Calculated properties

At the PET-OMat-S+D3(BJ) (machine-learned potential) level, Ti3TaNb2W3Al3 in Imm2 (+2% (001) biaxial strain) shows an E(ε) − E(0) of 6.152 meV per atom and a ⟨σ∥⟩ (tension positive) of 3.231 GPa.
At the MACE-MPA-0 (machine-learned potential) level, CdInGaSe2Te2 in C2 (-2.4% axial strain in the [001] direction) shows an E(ε) − E(0) of 1.375 meV per atom and a σ (uniaxial, tension positive) of -0.554 GPa.
According to HSE06, NaCu3Se2 in P-3m1 has a theoretical smallest valence-to-conduction band gap at the same k-point of 2.329 eV.
According to LDA, YOs2Si2 in I4/mmm has a volume of 16 Å³ per atom.
At the PBEsol level, ErAuCu4 in F-43m (+1.2% (001) biaxial strain) shows a volume of 14 Å³ per atom.
According to M06-SX, La6MoO12 in R-3 has a theoretical E_gap of 4.4 eV.
According to HSE06, Al3BN2P2 in P-4m2 (+1.6% biaxial strain in the (001) plane) has a volume of 13 Å³ per atom.
At the DD-RSH-CAM level, rhombohedral perovskite BiAlO3 (+2.25% shear, axes [1-100] and [11-20]) shows a theoretical E_gap of 4.6 eV.
At the r2SCAN0 level, La2In2Se5S in Cm shows a theoretical smallest valence-to-conduction band gap at the same k-point of 1.813 eV.
At the SG4 level, CaAu2 in Imma shows a D(E) averaged from about 0.2 eV below to about 0.2 eV above EF of 0.320 states/eV per atom.
According to rev-vdW-DF2, AlPSiS in P3m1 (on the lattice of AlAsSiS) has a theoretical smallest valence-to-conduction band gap at the same k-point of 1.624 eV.
According to PBEsol, AgCuAl2O4 in P-6m2 ((0001) biaxial strain, ε∥ = -3.6%, ε⊥ = 0) has a low-frequency dielectric constant of 11.
At the LDA level, wurtzite-derived Mg2PN3 (+2% (100) biaxial strain) shows a theoretical E_gap of 3.5 eV. When unstrained Mg2PN3 (Cmc21) is measured, the band gap is 5.3 eV (powder, N K-edge X-ray emission and absorption spectroscopy).
At the r2SCAN level, elemental iron in Fm-3m (remark: doubtful) shows an elastic stiffness c44 of 269.8 GPa, an isotropic Poisson ratio (VRH) of 0.254, a longitudinal sound velocity vl (polycrystalline) of 7.761 km s⁻¹, an isotropic aggregate VS of 4.458 km s⁻¹ and an elastic-constant Debye temperature TD of 685.9 K. When Fe (Im-3m) is measured, the longitudinal speed of sound is 5960 m/s, or 5.96 km/s, the transverse speed of sound is 3.25 km/s and the Debye temperature is 470 K (compiled low-temperature limit). When Fe (bcc, Im-3m) is measured, the Poisson's ratio is 0.291.
At the rVV10 level, Cd2Ga2S5 in P-3m1 shows an elastic stiffness c44 of 14.41 GPa and an isotropic Poisson ratio (VRH) of 0.306.
At the SCAN level, Na2Ca2SbBi in P4mm shows a theoretical smallest valence-to-conduction band gap at the same k-point of 1.433 eV.
According to r2SCAN, NiCu4 in I4/m (+2.4% (001) biaxial strain) has a (001) out-of-plane strain of -3.488 %.
At the DD-RSH-CAM level, Rb3K3OTe2 in Fmm2 shows a theoretical smallest valence-to-conduction band gap at the same k-point of 2.938 eV.
At the r2SCAN level, cubic BaZrO3 in Pm-3m (+2% uniaxial strain along [001]) shows a volume of 15 Å³ per atom. When unstrained BaZrO3 (Pm-3m) is measured, the volume is 14.73 Å³/atom (diffraction).
At the PBEsol level, SrAg2GaGe in Imm2 shows a bulk modulus B0 of 67 GPa.
According to HSE12, V6WSi in Pm-3 has a D(E) averaged from about 0.2 eV below to about 0.2 eV above EF of 0.399 states/eV per atom.
According to r2SCAN, CdAl2Te4 in P-42m has a conduction-band effective mass of 0.23 m0.
At the PBEsol+DMFT level, ordered LaNiAs0.5Sb0.25P0.25 in Imm2 shows a largest long-lived d-shell local moment in the paramagnetic state of 0.057 μ_B, a maximum equal-time d-shell moment of 0.990 μ_B and a mass enhancement m*/m of 1.143.
At the HSE06 level, MnHgCl2 in C2/m shows a volume of 31 Å³ per atom.
According to r2SCAN+D3(BJ)-ATM+SOC, La2S3 in R-3 has a volume of 31 Å³ per atom. Experiment gives La2S3 (Pnma) a volume of 25.78 Å³/atom (diffraction).
According to r2SCAN+D3(BJ), SrLaGa4 in I-4m2 (remark: doubtful: it includes the strain energy of another functional's geometry) has a formation energy from the elements of -0.7 eV atom⁻¹.
According to HSE06+D3, ZrTiSnSe6 in P3m1 (+1.5% axial strain in the [0001] direction) has a theoretical E_gap of 0.7 eV.
According to PBEsol, RbPbTlBr6 in P312 has a Hill-averaged shear modulus GH of 3.20 GPa, an E_VRH of 8.67 GPa, an elastic stiffness c11 of 20.56 GPa, an elastic stiffness c12 of 14.37 GPa and an elastic stiffness c13 of 7.65 GPa.
At the PET-OMAD-S+D3(BJ) (machine-learned potential) level, Mg2SeCl2 in P-3m1 shows a formation energy from the elements of -1.7 eV atom⁻¹.
At the WC level, TlNaCu2Se2 in P-3m1 (remark: doubtful: the gap is so narrow that the bands may be inverted) shows a hole conductivity effective mass (directional harmonic mean) of 0.108 m0.
At the SevenNet-0 (machine-learned potential) level, KZn2BSe3Cl2 in R32 (remark: doubtful: it relaxed to a cell whose proportions differ from the given one's by over 8%) shows a volume of 31 Å³ per atom.
At the optB88-vdW level, Sr2Cu2CoO2S2 in I4/mmm shows a D(E) averaged from about 0.2 eV below to about 0.2 eV above EF of 0.445 states/eV per atom, a spin polarisation of the electronic states near the Fermi level of -66.98 % and a maximum local spin moment of 1.633 μ_B. As measured, it has an ordered moment of 3.8 μB (for Co, 5 K, powder neutron diffraction).